First-principles data

According to r2SCAN, HfO2 in P42/nmc has an incompressibility of 201 GPa. Measurements on HfO2 (PbCl2 type, Pnma) find a bulk modulus of 340 GPa. At the r2SCAN level, C<sub>4</sub>Sn<sub>3</sub>Ta<sub>2</sub>Ti<sub>4</sub> in P-6m2, no. 187 shows an incompressibility of 158 GPa. At the PBEsol level, Ta6PdSb in Cmcm shows an incompressibility of 161 GPa. At the r2SCAN+rVV10 level, AsB<sub>5</sub>BeLi in Cmce, no. 64 shows an incompressibility of 149 GPa. At the r2SCAN level, perovskite EuO<sub>3</sub>Ti in Pm-3m, no. 221 shows an incompressibility of 196 GPa. In experiments on it, the bulk modulus is 180.9 GPa (cubic perovskite, powder, 300 K, high-pressure x-ray diffraction). At the r2SCAN level, Bi<sub>2</sub>S<sub>3</sub> in R-3m, no. 166 shows an incompressibility of 23 GPa. Measurements on Bi2S3 (Pnma) find a bulk modulus of 38.9 GPa (powder, pressure-volume equation of state). At the r2SCAN+rVV10 level, CdBeSe2 in Pna21 shows an incompressibility of 66 GPa. At the r2SCAN level, GdO<sub>48</sub>SbSn<sub>22</sub> in Cmm2, no. 35 shows an incompressibility of 203 GPa. According to r2SCAN+D4, ordered Ta<sub>2</sub>Se<sub>0.5</sub>S<sub>0.5</sub> in P4mm, no. 99 has an incompressibility of 83 GPa. According to r2SCAN, O<sub>4</sub>Tl<sub>2</sub>W in C2, no. 5 has an incompressibility of 22 GPa. At the r2SCAN level, Ba<sub>2</sub>PdRh in Pmma, no. 51 shows an incompressibility of 34 GPa. At the r2SCAN level, zinc-blende ZnS in F-43m shows an incompressibility of 78 GPa. Experiment gives it a bulk modulus of 76.9 GPa (zincblende, experimental value quoted from literature). At the r2SCAN+rVV10 level, Mg<sub>4</sub>PoSe<sub>3</sub> in R3m, no. 160 shows an incompressibility of 45 GPa. At the PBEsol level, N<sub>4</sub>Zr<sub>3</sub> in R-3m, no. 166 shows an incompressibility of 216 GPa. As measured, N4Zr3 (cubic (c-N4Zr3), I-43d) has a bulk modulus of 219 GPa. At the r2SCAN+U level, MgO<sub>6</sub>Ti<sub>3</sub> in R-3, no. 148 shows an incompressibility of 154 GPa. According to r2SCAN+U+rVV10, CsCu<sub>2</sub>Gd<sub>3</sub>O<sub>6</sub> in R-3m, no. 166 has an incompressibility of 105 GPa.